* ScInN2 (P3m1): GGA-PBEsol mean atomic volume 14.8 Å³/atom
* ZrPtGe (F-43m): LDA (remark: without LO-TO splitting) highest Γ-point phonon frequency 217 1/cm
* MgSnO2 (P4mm): rev-vdW-DF2 cell parameter a 3.920 Å, c-axis length 12.88 Å, density 4.406 g/cm3, nearest-neighbor distance averaged over all atoms 2.098 Å
* GaB3N2Sb2 (P3m1): PET-OMAD-S (machine-learned potential) (remark: without LO-TO splitting) highest Γ-point phonon frequency 886 1/cm
* ZrTa2IrSi4 (Pm): GGA-PBEsol cell parameter a 5.080 Å, unit-cell edge length b 3.827 Å, c-axis length 6.324 Å, density 10.30 g/cm3, nearest-neighbor distance averaged over all atoms 2.496 Å, ∠(a, c) of the conventional cell 96.41 deg
* Li6Mg5Al (P3m1): PET-MAD-S 1.6 (machine-learned potential) mean atomic volume 20.1 Å³/atom
* AuVF6 (P42/mcm): PBE+U largest local spin magnetic moment μ_spin 0.000 μB
* ReO3 (P6322), -3% isotropic strain within the (0001) plane: GGA-PBEsol (remark: without LO-TO splitting) highest Γ-point phonon frequency 945 1/cm
* CsNa7Co2O6 (C2/m): PBE+U largest local spin magnetic moment μ_spin 2.560 μB
* Y3GeN3O2 (Fmm2), -0.75% isotropic strain within the (001) plane: GGA-PBEsol orientationally averaged effective hole mass (harmonic average) 0.925 mₑ, strain energy E_s 1.566 meV/atom, mean in-plane stress (negative in compression) -2.544 GPa
* petedunnite (CaZnSi2O6) (C2/c), +1.5% shear, axes [100] and [010]: PBE0@PBE theoretical lowest direct bandgap 7.264 eV
* FeMnPtNi (Pmmm): GGA-PBEsol (remark: not the ground state) theoretical band gap 0.00 eV
* SiGe (P3m1), +1.5% biaxial strain in the (0001) plane, other dimensions held: PET-OMAD-S (machine-learned potential) frequency of the lowest Γ-point optical mode (negative values denote imaginary frequencies) 70.49 1/cm
* InAlN2 (Pna21): MACE-MPA-0 (machine-learned potential) mean atomic volume 13.0 Å³/atom
* Ag5CuGaSn (Pmm2), +1.5% [100] uniaxial strain: WC average DOS within approximately ±0.2 eV of the Fermi level 0.279 states/eV per atom
* ZnSnPbBr6 (P312), under 8 GPa pressure: PBE+D3 theoretical lowest direct bandgap 0.736 eV
* La2FeAlO6 (R-3), +0.8% isotropic strain within the (0001) plane: PET-OMat-S (machine-learned potential) strain energy E_s -0.449 meV/atom, mean in-plane stress (negative in compression) -0.112 GPa
* Sn2S3Se (P3m1), under biaxial strain of +2% in the (0001) plane, other dimensions fixed: PET-OMat-S+D3(BJ) (machine-learned potential) strain energy E_s 8.138 meV/atom, mean in-plane stress (negative in compression) 2.671 GPa
* PbAs2O6 (P-31m), at 5 GPa: HSE theoretical band gap 3.67 eV
* Bi3Sb2Te5 (R-3m): PET-OMAD-S (machine-learned potential) bulk modulus 47 GPa
* Cd2STe (P3m1), +0.5% [11-20] uniaxial strain: HSE theoretical lowest direct bandgap 0.859 eV
* ZrHf3S8, sheet: LAK ionization potential (IP) 6.91 eV
* Sc2ZrN2S2 (P-6m2): LDA orientationally averaged effective hole mass (harmonic average) 0.222 mₑ
* PdPb2 (I4/mcm), +3% uniaxial strain along [001]: PET-OMat-S (machine-learned potential) mean atomic volume 24.8 Å³/atom [lab value: unstrained PdPb2 (I4/mcm): volume = 22.95 Å³/atom (diffraction)]
* Ga8SnGeO16 (P-1), -2% isotropic strain within the (010) plane: GFN1-xTB (tight binding) strain energy E_s 5.210 meV/atom, mean in-plane stress (negative in compression) -3.610 GPa
* Ni2AgSn (Fm-3m), on the lattice of Ni2MnSn: WC magnetization M 0.00 μ_B/atom
* SiC (P63/mmc): r²SCAN (remark: doubtful: it includes the strain energy of another functional's geometry) E_form 0.50 eV/atom [lab value: SiC (β, cubic, F-43m): formation enthalpy = -65.3 kJ/mol (298 K)]
* YOCl (P4/nmm): GGA-PBEsol frequency of the lowest Γ-point optical mode (negative values denote imaginary frequencies) 98.74 1/cm, relative permittivity ε_r (electronic contribution, averaged over directions) 4.421, direction-averaged n(0) 2.103, n_e − n_o -0.063
* TiO2 (P6222): r²SCAN electron band mass 1.21 mₑ [lab value: TiO2 (anatase, I41/amd): electron mass = 1 m_e (single crystal)]
* Ti2SSe3 (P3m1): GFN1-xTB (tight binding) (remark: doubtful: it relaxed to a cell whose proportions differ from the given one's by over 8%; without LO-TO splitting) highest Γ-point phonon frequency 302 1/cm
* TiMo (Cmmm): GGA-PBEsol E_form -0.09 eV/atom
* Ti2CS2 (I4/mmm), +1% biaxial strain in the (001) plane: PBE+D3(BJ) strain energy E_s 3.642 meV/atom, mean in-plane stress (negative in compression) 3.465 GPa